Calculated properties

compound, space group, case, theory, remark, result, expt.
CdCl2-type CdBr₂, -, -, PET-OMat-S+D3(BJ) (machine-learned potential), -, isotropic average of the lattice thermal conductivity tensor at room temperature 1.680 W/m·K; phonon thermal conductivity κ_ph in the plane normal to c at room temperature 2.191 W/m·K; c-axis component of the lattice thermal conductivity tensor at room temperature 0.657 W/m·K; lattice thermal conductivity (κ_xx + κ_yy + κ_zz)/3 at room temperature with one isotope per element 1.685 W/m·K, -
BSb, F-43m, -, GGA-PBEsol, doubtful, isotropic average of the lattice thermal conductivity tensor at room temperature 360.2 W/m·K; lattice thermal conductivity (κ_xx + κ_yy + κ_zz)/3 at room temperature with one isotope per element 611.8 W/m·K, -
antifluorite Li₂Se, -, -, PET-OMAD-S+D3(BJ) (machine-learned potential), -, isotropic average of the lattice thermal conductivity tensor at room temperature 14.47 W/m·K; lattice thermal conductivity (κ_xx + κ_yy + κ_zz)/3 at room temperature with one isotope per element 16.37 W/m·K, -
ZnSiN₂, P3m1, at 3 GPa, PET-OMAD-S+D3(BJ) (machine-learned potential), -, isotropic average of the lattice thermal conductivity tensor at room temperature 62.71 W/m·K; phonon thermal conductivity κ_ph in the plane normal to c at room temperature 70.34 W/m·K; c-axis component of the lattice thermal conductivity tensor at room temperature 47.45 W/m·K; lattice thermal conductivity (κ_xx + κ_yy + κ_zz)/3 at room temperature with one isotope per element 72.91 W/m·K, -
gallium aluminum arsenide GaAlAs₂, P3m1, +3.6% uniaxial strain along [0001], PET-OMAD-S (machine-learned potential), -, isotropic average of the lattice thermal conductivity tensor at room temperature 27.08 W/m·K; phonon thermal conductivity κ_ph in the plane normal to c at room temperature 29.29 W/m·K; c-axis component of the lattice thermal conductivity tensor at room temperature 22.66 W/m·K; lattice thermal conductivity (κ_xx + κ_yy + κ_zz)/3 at room temperature with one isotope per element 27.46 W/m·K, "unstrained Al0.5Ga0.5As (alloy, F-43m): thermal conductivity = 11 W/(m K) (alloy)"
half-Heusler TiNiSn, -, -, PET-OMat-S (machine-learned potential), -, isotropic average of the lattice thermal conductivity tensor at room temperature 14.28 W/m·K; lattice thermal conductivity (κ_xx + κ_yy + κ_zz)/3 at room temperature with one isotope per element 14.93 W/m·K, "thermal conductivity = 8 W/(m K) (half-Heusler, polycrystal, 298 K, approximate, total, arc melted and annealed, steady state)"
zinc-blende CdTe, F4̄3m, at 2 GPa, GGA-PBEsol, -, isotropic average of the lattice thermal conductivity tensor at room temperature 4.948 W/m·K; lattice thermal conductivity (κ_xx + κ_yy + κ_zz)/3 at room temperature with one isotope per element 5.060 W/m·K, "CdTe (sphalerite, F-43m) at ambient pressure: thermal conductivity = 5.85 W/(m K) (300 K)"
calcite LuBO3, R-3c, -, PET-MAD-S 1.6 (machine-learned potential), -, isotropic average of the lattice thermal conductivity tensor at room temperature 6.890 W/m·K; phonon thermal conductivity κ_ph in the plane normal to c at room temperature 6.822 W/m·K; c-axis component of the lattice thermal conductivity tensor at room temperature 7.024 W/m·K; lattice thermal conductivity (κ_xx + κ_yy + κ_zz)/3 at room temperature with one isotope per element 6.945 W/m·K, -
CaSiO3, R-3c, -, PET-OMat-S (machine-learned potential), -, isotropic average of the lattice thermal conductivity tensor at room temperature 5.719 W/m·K; phonon thermal conductivity κ_ph in the plane normal to c at room temperature 5.965 W/m·K; c-axis component of the lattice thermal conductivity tensor at room temperature 5.226 W/m·K; lattice thermal conductivity (κ_xx + κ_yy + κ_zz)/3 at room temperature with one isotope per element 5.745 W/m·K, "CaSiO3 (wollastonite, P-1): thermal conductivity = 2.5 W/(m K), thermal conductivity = 4.03 W/(m K) (polycrystal, 298 K, mineral aggregate, average over orientations), thermal conductivity = 4.03 W/(m K) (polycrystal, 298 K)"
AlIn3P4, P-43m, -, GGA-PBEsol, -, isotropic average of the lattice thermal conductivity tensor at room temperature 34.46 W/m·K; lattice thermal conductivity (κ_xx + κ_yy + κ_zz)/3 at room temperature with one isotope per element 34.69 W/m·K, -
magnesium zinc oxide MgZnO₂, R3̄m, -1.5% biaxial strain in the (11-20) plane, PET-OMAD-S (machine-learned potential), -, isotropic average of the lattice thermal conductivity tensor at room temperature 11.57 W/m·K; phonon thermal conductivity κ_ph in the plane normal to c at room temperature 12.48 W/m·K; c-axis component of the lattice thermal conductivity tensor at room temperature 9.750 W/m·K; lattice thermal conductivity (κ_xx + κ_yy + κ_zz)/3 at room temperature with one isotope per element 11.90 W/m·K, -
copper indium scandium oxide Cu₂InScO₄, R3̄m, -, PET-OMat-S+D3(BJ) (machine-learned potential), doubtful, isotropic average of the lattice thermal conductivity tensor at room temperature 15.73 W/m·K; phonon thermal conductivity κ_ph in the plane normal to c at room temperature 14.57 W/m·K; c-axis component of the lattice thermal conductivity tensor at room temperature 18.04 W/m·K; lattice thermal conductivity (κ_xx + κ_yy + κ_zz)/3 at room temperature with one isotope per element 16.17 W/m·K, -
magnesite (MgCO3), R-3c, at 9 GPa, PET-MAD-S 1.6 (machine-learned potential), -, isotropic average of the lattice thermal conductivity tensor at room temperature 25.03 W/m·K; phonon thermal conductivity κ_ph in the plane normal to c at room temperature 24.37 W/m·K; c-axis component of the lattice thermal conductivity tensor at room temperature 26.35 W/m·K; lattice thermal conductivity (κ_xx + κ_yy + κ_zz)/3 at room temperature with one isotope per element 25.60 W/m·K, "MgCO3 (magnesite, R-3c) at ambient pressure: thermal conductivity = 5.83 W/(m K) (polycrystal, 298 K), thermal conductivity = 5.82 W/(m K) (298 K, natural)"
zinc-blende ZnO, -, -, PET-OMAD-S+D3(BJ) (machine-learned potential), -, isotropic average of the lattice thermal conductivity tensor at room temperature 49.30 W/m·K; lattice thermal conductivity (κ_xx + κ_yy + κ_zz)/3 at room temperature with one isotope per element 55.06 W/m·K, "ZnO (hexagonal, P63mc): thermal conductivity = 54 W/(m K) (300 K, mean over crystal axes)"
tetragonal SiS₂, I4̄2d, -, GGA-PBEsol, doubtful, isotropic average of the lattice thermal conductivity tensor at room temperature 10.44 W/m·K; phonon thermal conductivity κ_ph in the plane normal to c at room temperature 9.489 W/m·K; c-axis component of the lattice thermal conductivity tensor at room temperature 12.34 W/m·K; lattice thermal conductivity (κ_xx + κ_yy + κ_zz)/3 at room temperature with one isotope per element 10.60 W/m·K, -
zinc-blende GaP, F4̄3m, +0.8% biaxial strain in the (001) plane, GGA-PBEsol, -, isotropic average of the lattice thermal conductivity tensor at room temperature 101.1 W/m·K; phonon thermal conductivity κ_ph in the plane normal to c at room temperature 101.9 W/m·K; c-axis component of the lattice thermal conductivity tensor at room temperature 99.52 W/m·K; lattice thermal conductivity (κ_xx + κ_yy + κ_zz)/3 at room temperature with one isotope per element 112.1 W/m·K, "unstrained GaP (F-43m): thermal conductivity = 1.09 W/(cm K) (290 K, transient method), thermal conductivity = 110 W/(m K) (300 K); unstrained GaP (zincblende, F-43m): thermal conductivity = 0.8 W/(cm K) (300 K)"